{"compound": "BaYLiTe3", "space_group": "Cmcm", "method": "HSE06", "calculated band gap [eV]": 1.49}
{"compound": "Sn3Mg2Se2Te3", "space_group": "Immm, No. 71", "method": "PBEsol", "calculated smallest direct gap [eV]": 0.428}
{"compound": "CrFe5Pd2", "space_group": "I4/mmm, No. 139", "method": "PBEsol", "remark": "doubtful", "density of states within about 0.2 eV of the Fermi level [states/eV per atom]": 0.956, "spin polarisation near the Fermi level [%]": -18.99, "largest spin moment on one atom [μB]": 2.148, "magnetocrystalline anisotropy (positive for an easy axis) [meV/atom]": 0.092, "magnetocrystalline anisotropy per volume (positive for an easy axis) [MJ/m³]": 1.244, "orbital moment of the most magnetic element [μB]": -0.014}
{"compound": "PdAuSb2", "space_group": "P-3m1", "method": "MACE-MPA-0 (machine-learned potential)", "bulk modulus [GPa]": 85}
{"compound": "YAgSe2", "space_group": "P-42_1m, No. 113", "method": "r2SCAN", "calculated band gap [eV]": 1.35}
{"compound": "anosovite-type tantalum(V) nitride", "system": "uniaxial strain ∥ [001]: -1.5%", "method": "r2SCAN", "volume [Å³/atom]": 12.7, "experiment": "unstrained Ta3N5 (Cmcm): volume 12.82 Å³/atom (diffraction)"}
{"compound": "W5Cu", "space_group": "P4/mmm, No. 123", "method": "r2SCAN", "calculated band gap [eV]": 0.00}
{"compound": "CH6F6N3As", "space_group": "R-3m", "system": "at 1.5 GPa", "method": "rVV10", "remark": "without LO-TO splitting", "highest zone-center phonon frequency [cm-1]": 3578}
{"compound": "MnFe7", "space_group": "I4/mmm", "system": "+3.6% shear strain between [100] and [001]", "method": "PBEsol", "calculated band gap [eV]": 0.00}
{"compound": "MgCuSb2", "space_group": "P4/nmm, No. 129", "method": "OFR2", "volume [Å³/atom]": 21.2}
{"compound": "D019 Co3Mo", "method": "TPSS", "net magnetic moment [μB/atom]": 0.25}
{"compound": "xenon", "space_group": "Fm-3m, No. 225", "method": "PBEsol+D3(BJ)", "volume [Å³/atom]": 54.1}
{"compound": "Cu2Cr3TaS8", "space_group": "R-3m, No. 166", "system": "two-up, one-down spin sequence", "method": "TM", "density of states within about 0.4 eV of the Fermi level [states/eV per atom]": 0.184, "spin polarisation near the Fermi level [%]": 13.68, "largest spin moment on one atom [μB]": 2.706, "energy relative to the parallel start [meV per Cr atom]": -5.050}
{"compound": "ordered VPtSe3.5Te0.5", "space_group": "P3m1, No. 156", "system": "in the ferromagnetic phase", "method": "HSE06+D3(BJ)", "remark": "doubtful: the run may have ended in a false, metastable or unconverged electronic or spin state", "net magnetic moment [μB/atom]": 0.22}
{"compound": "Cr4Cd2CAs", "space_group": "P-3m1, No. 164", "method": "TM", "remark": "not the ground state; doubtful: it includes the strain energy of another functional's geometry", "formation energy [eV/atom]": 0.26}
{"compound": "Na3ClBr2", "space_group": "P-3m1", "method": "r2SCAN", "mean electron effective mass [m_e]": 0.35}
{"compound": "BaZrIrAl", "space_group": "F-43m, No. 216", "method": "HSEsol", "calculated smallest direct gap [eV]": 0.943}
{"compound": "BaB2GeO6", "space_group": "R-3", "method": "PBEsol", "remark": "doubtful", "hole mass (harmonic mean over directions) [m_e]": 2.311}
{"compound": "Cs3Cl2Br", "space_group": "P-6m2, No. 187", "system": "uniaxial strain ∥ [0001]: +1.6%", "method": "LDA", "mean electronic relative permittivity": 2.610, "long-wavelength refractive index (mean over directions)": 1.615, "birefringence (extraordinary less ordinary index)": 0.040}
{"compound": "ordered Cd0.4Zn0.6S0.2Te0.8", "space_group": "R3m, No. 160", "method": "PBEsol", "shear modulus (Hill average) [GPa]": 18.19, "Young's modulus (Hill average) [GPa]": 48.47, "elastic constant C11 [GPa]": 72.31, "elastic constant C12 [GPa]": 34.61, "elastic constant C13 [GPa]": 32.24, "elastic constant C33 [GPa]": 92.60}
{"compound": "C4H2N2O4", "space_group": "P21/c", "system": "at 4.5 GPa", "method": "SevenNet-0+D3(BJ) (machine-learned potential)", "volume [Å³/atom]": 8.7, "experiment": "C4H2N2O4 (P21/c) at ambient pressure: volume 10.12 Å³/atom (293 K, diffraction)"}
{"compound": "NaLiZnTe2", "space_group": "P3m1, No. 156", "method": "r2SCAN", "calculated band gap [eV]": 1.41}
{"compound": "famatinite-type In0.75Ga0.25As", "space_group": "I-42m, No. 121", "system": "uniaxial strain ∥ [001]: -1.5%", "method": "BEEF-vdW", "energy relative to the unstrained cell [meV/atom]": 0.921, "uniaxial stress, positive in tension [GPa]": -0.670}
{"compound": "CrGaB2O6", "space_group": "R-3", "system": "+1.5% uniaxial strain along [0001]", "method": "PBEsol", "calculated band gap [eV]": 2.07}
{"compound": "In6AlAs5Sb2", "space_group": "R3m, No. 160", "system": "lattice fixed to that of In6AlP5Sb2", "method": "r2SCAN", "mean distance to the nearest neighbour [Å]": 2.587, "mean distance from the As site to its 4 nearest neighbours [Å]": 2.585}
{"compound": "Ti2RuNi2Ag5", "space_group": "P4/mmm", "method": "HSE06", "calculated band gap [eV]": 0.00}
{"compound": "Pt8AgAu", "space_group": "P2/m, No. 10", "method": "optB86b-vdW", "remark": "doubtful: it includes the strain energy of another functional's geometry", "formation energy [eV/atom]": 0.00}
{"compound": "Cd2BiPO6", "space_group": "Cmc2_1, No. 36", "method": "MACE-MPA-0 (machine-learned potential)", "bulk modulus [GPa]": 91}
{"compound": "MnFePd2Ni4", "space_group": "P4/mmm, No. 123", "system": "(001) biaxial strain, ε = +1%", "method": "PET-OMat-S (machine-learned potential)", "volume [Å³/atom]": 12.5}
{"compound": "Hf4Ru3Zn", "space_group": "P4/mmm, No. 123", "system": "lattice fixed to that of Hf4Fe3Zn", "method": "r2SCAN", "mean distance to the nearest neighbour [Å]": 2.734, "mean distance from the Ru site to its 8 nearest neighbours [Å]": 2.734}
{"compound": "Ir3Au", "space_group": "I4/mmm", "method": "SCAN", "calculated band gap [eV]": 0.00}
{"compound": "Nb5Pb", "space_group": "Cmmm, No. 65", "method": "r2SCAN", "lattice constant a [Å]": 4.677, "lattice constant b [Å]": 13.82, "lattice constant c [Å]": 3.497, "density [g/cm³]": 9.870, "mean distance to the nearest neighbour [Å]": 2.842, "shortest distance from Pb to its first shell of neighbours [Å]": 2.920}